Q: What does PET-OMat-S (machine-learned potential) give for hexagonal Al₉CdFeMo (P-6m2, no. 187)?
A: The elastic stiffness coefficient c44 is 16.03 GPa, the ν (Hill average) is 0.366, the isotropic aggregate V_P is 4.404 km s⁻¹, the shear sound speed (polycrystalline) is 2.023 km s⁻¹ and the Θ_D (elastic) is 264.7 K.

Task: estimate the LDA result for 1T-Se₂Sn.
Answer: elastic stiffness coefficient c44 12.03 GPa

Task: estimate the PET-MAD-S 1.6+D3(BJ) (machine-learned potential) result for rhombohedral ordered GaP₀.₈As₀.₂ (R3m, no. 160).
Answer: elastic stiffness coefficient c44 42.82 GPa

Task: estimate the PET-OMat-S (machine-learned potential) result for trigonal InN₃ScY (P3m1, no. 156).
Answer: elastic stiffness coefficient c44 75.50 GPa

Q: What does LDA give for rhombohedral GaSeTeTl (R3m, no. 160)?
A: The elastic stiffness coefficient c44 is 13.04 GPa and the ν (Hill average) is 0.266.

Q: What does rev-vdW-DF2 give for hexagonal GaTe (remark: doubtful)?
A: The elastic stiffness coefficient c44 is 8.92 GPa and the ν (Hill average) is 0.230.

Q: What does MACE-MPA-0+D3(BJ) (machine-learned potential) give for tetragonal AgLaO₆Ti₂ (P4/mmm, no. 123)?
A: The elastic stiffness coefficient c44 is 71.62 GPa, the ν (Hill average) is 0.315, the isotropic aggregate V_P is 7.149 km s⁻¹, the shear sound speed (polycrystalline) is 3.717 km s⁻¹ and the Θ_D (elastic) is 543.5 K.

Q: What does MACE-MPA-0 (machine-learned potential) give for YTi2TaO8 (I-4m2)?
A: The elastic stiffness coefficient c44 is 8.76 GPa and the ν (Hill average) is 0.408.

Task: estimate the PET-OMAD-S (machine-learned potential) result for rhombohedral ordered Cd₀.₇₅Mg₀.₂₅S₀.₃₇₅Se₀.₆₂₅ (R3m, no. 160).
Answer: elastic stiffness coefficient c44 37.47 GPa, ν (Hill average) 0.292, isotropic aggregate V_P 4.382 km s⁻¹, shear sound speed (polycrystalline) 2.375 km s⁻¹ and Θ_D (elastic) 286.8 K

Task: estimate the MACE-MPA-0 (machine-learned potential) result for rhombohedral C₄HfTa₂W (R3m, no. 160).
Answer: elastic stiffness coefficient c44 232.9 GPa, ν (Hill average) 0.268, isotropic aggregate V_P 6.616 km s⁻¹, shear sound speed (polycrystalline) 3.726 km s⁻¹ and Θ_D (elastic) 551.4 K

Q: What does MACE-MPA-0+D3(BJ) (machine-learned potential) give for rhombohedral BrINi (R3m, no. 160)?
A: The elastic stiffness coefficient c44 is 5.68 GPa and the ν (Hill average) is 0.273.

Q: What does revPBE give for cubic Ta (Im-3m, no. 229)?
A: The elastic stiffness coefficient c44 is 80.74 GPa.
Experiment gives it a C44 of 82.5 GPa (single crystal, 293 K, adiabatic).

Task: estimate the PET-MAD-S 1.6 (machine-learned potential) result for tetragonal ordered W₀.₅Mo₀.₅S₃ (P4/mmm, no. 123).
Answer: elastic stiffness coefficient c44 14.32 GPa

Task: estimate the RPBE result for Ti (Fm-3m).
Answer: elastic stiffness coefficient c44 58.48 GPa, ν (Hill average) 0.334, isotropic aggregate V_P 5.826 km s⁻¹, shear sound speed (polycrystalline) 2.910 km s⁻¹ and Θ_D (elastic) 372.2 K
In experiments on Ti (P63/mmc), the Poisson's ratio is 0.34 (>99% purity), the longitudinal speed of sound is 6071 m/s, the transverse speed of sound is 3125 m/s (298 K) and the Debye temperature is 420 K (low-temperature value).

Q: What does PBE+rVV10L give for Au?
A: The elastic stiffness coefficient c44 is 31.17 GPa, the ν (Hill average) is 0.434, the isotropic aggregate V_P is 3.123 km s⁻¹, the shear sound speed (polycrystalline) is 1.068 km s⁻¹ and the Θ_D (elastic) is 138.9 K.
In experiments on it, the C44 is 42 GPa (fcc, 298 K), the Poisson's ratio is 0.42 (fcc), the longitudinal speed of sound is 3.25 km/s, the transverse speed of sound is 1.2 km/s (polycrystal, 295 K) and the Debye temperature is 164 K (calorimetric).

Task: estimate the PBEsol result for cubic AlAuZn (F-43m, no. 216).
Answer: elastic stiffness coefficient c44 22.69 GPa, ν (Hill average) 0.424, isotropic aggregate V_P 3.807 km s⁻¹, shear sound speed (polycrystalline) 1.385 km s⁻¹ and Θ_D (elastic) 179.0 K

Q: What does PET-OMat-S (machine-learned potential) give for trigonal ordered In₀.₅Al₀.₅B₂N₃ (P3m1, no. 156)?
A: The elastic stiffness coefficient c44 is 175.0 GPa, the ν (Hill average) is 0.206, the isotropic aggregate V_P is 10.22 km s⁻¹, the shear sound speed (polycrystalline) is 6.216 km s⁻¹ and the Θ_D (elastic) is 1016 K.

Task: estimate the PBE result for wurtzite InN (P63mc).
Answer: elastic stiffness coefficient c44 47.12 GPa, ν (Hill average) 0.309, empirical Vickers hardness estimate 8.039 GPa, isotropic aggregate V_P 5.380 km s⁻¹, shear sound speed (polycrystalline) 2.830 km s⁻¹ and Θ_D (elastic) 373.2 K
Experiment gives it a Vickers hardness of 11.2 GPa and a Debye temperature of 660 K (calorimetric, fit over narrow temperature range, heat capacity Debye fit). Experiment gives InN (P63mc) a C44 of 55 GPa (film, grazing-incidence inelastic x-ray scattering).

Task: estimate the PET-OMat-S (machine-learned potential) result for rhombohedral AsGa₃In₄Sb₆ (R3m, no. 160).
Answer: elastic stiffness coefficient c44 19.14 GPa, ν (Hill average) 0.274, empirical Vickers hardness estimate 3.240 GPa, isotropic aggregate V_P 3.593 km s⁻¹, shear sound speed (polycrystalline) 2.005 km s⁻¹ and Θ_D (elastic) 207.7 K

Q: What does r2SCAN give for L12 TaIr3 (Pm-3m)?
A: The elastic stiffness coefficient c44 is 271.2 GPa, the ν (Hill average) is 0.237, the isotropic aggregate V_P is 5.549 km s⁻¹, the shear sound speed (polycrystalline) is 3.257 km s⁻¹ and the Θ_D (elastic) is 436.9 K.

Q: What does PET-OMat-S (machine-learned potential) give for tetragonal RuSi₂Zr (P4/mmm, no. 123)?
A: The elastic stiffness coefficient c44 is 60.87 GPa and the ν (Hill average) is 0.409.

Q: What does PET-OMat-S (machine-learned potential) give for hexagonal MoPb₂ (P6₂22, no. 180)?
A: The elastic stiffness coefficient c44 is 39.58 GPa, the ν (Hill average) is 0.336, the isotropic aggregate V_P is 3.309 km s⁻¹, the shear sound speed (polycrystalline) is 1.644 km s⁻¹ and the Θ_D (elastic) is 194.4 K.

Q: What does LDA give for fluorite-type AuGa₂?
A: The elastic stiffness coefficient c44 is 23.94 GPa.

Task: estimate the PET-OMat-S (machine-learned potential) result for hexagonal Co₆LaSn₄Y (P6/mmm, no. 191).
Answer: elastic stiffness coefficient c44 66.21 GPa, ν (Hill average) 0.254, isotropic aggregate V_P 5.038 km s⁻¹, shear sound speed (polycrystalline) 2.894 km s⁻¹ and Θ_D (elastic) 366.1 K

Q: What does PBEsol give for tetragonal AlNb (P4/mmm, no. 123)?
A: The elastic stiffness coefficient c44 is 108.7 GPa.

Q: What does PET-MAD-S 1.6 (machine-learned potential) give for trigonal N₄Ti₃W (P-3m1, no. 164)?
A: The elastic stiffness coefficient c44 is 211.4 GPa, the ν (Hill average) is 0.237, the isotropic aggregate V_P is 8.086 km s⁻¹, the shear sound speed (polycrystalline) is 4.747 km s⁻¹ and the Θ_D (elastic) is 730.5 K.

Q: What does r2SCAN give for B2 PtSc?
A: The elastic stiffness coefficient c44 is 55.30 GPa, the ν (Hill average) is 0.366, the isotropic aggregate V_P is 4.345 km s⁻¹, the shear sound speed (polycrystalline) is 1.998 km s⁻¹ and the Θ_D (elastic) is 256.8 K.
In experiments on PtSc (Pm-3m), the Debye temperature is 227 K (CsCl type, calorimetric, extrapolated to 0 K).

Task: estimate the MACE-MPA-0 (machine-learned potential) result for trigonal C₂N₄Ti₃W₃ (P3m1, no. 156).
Answer: elastic stiffness coefficient c44 95.29 GPa, ν (Hill average) 0.367, isotropic aggregate V_P 5.969 km s⁻¹, shear sound speed (polycrystalline) 2.737 km s⁻¹ and Θ_D (elastic) 426.8 K

Q: What does PBE give for B2 GaRu?
A: The elastic stiffness coefficient c44 is 110.1 GPa, the ν (Hill average) is 0.304, the isotropic aggregate V_P is 5.636 km s⁻¹, the shear sound speed (polycrystalline) is 2.989 km s⁻¹ and the Θ_D (elastic) is 413.7 K.

Task: estimate the SevenNet-l3i5 (machine-learned potential) result for Ba2RuTaO6 (P4/mmm).
Answer: elastic stiffness coefficient c44 73.31 GPa, ν (Hill average) 0.298, isotropic aggregate V_P 5.770 km s⁻¹, shear sound speed (polycrystalline) 3.097 km s⁻¹ and Θ_D (elastic) 429.2 K

Q: What does PET-OMat-S (machine-learned potential) give for hexagonal Fe₆Si₆Zr (P6/mmm, no. 191) (remark: not the ground state)?
A: The elastic stiffness coefficient c44 is 105.1 GPa, the ν (Hill average) is 0.286, the isotropic aggregate V_P is 7.032 km s⁻¹, the shear sound speed (polycrystalline) is 3.852 km s⁻¹ and the Θ_D (elastic) is 553.3 K.

Q: What does Stillinger-Weber (force field) give for tetragonal ordered Zn₀.₈Hg₀.₂S (I-4m2, no. 119)?
A: The elastic stiffness coefficient c44 is 21.98 GPa, the ν (Hill average) is 0.373, the isotropic aggregate V_P is 4.535 km s⁻¹, the shear sound speed (polycrystalline) is 2.040 km s⁻¹ and the Θ_D (elastic) is 249.2 K.